Simulation summary

Ni3Sn-type Mn3Sn
functional: HSE12s
density of states within about 0.4 eV of the Fermi level: 0.462 states/eV per atom
spin polarisation near the Fermi level: -61.05 %
largest spin moment on one atom: 4.306 μB
lab value: ordered moment 3 μB (hexagonal, AB-stacked breathing kagome, for Mn, neutron diffraction)

AgCa2 [I4/mmm], Mg-for-Ag substitution (Mg_Ag), 1/9 substitution
functional: HSE06
density of states within about 0.4 eV of the Fermi level: 0.708 states/eV per atom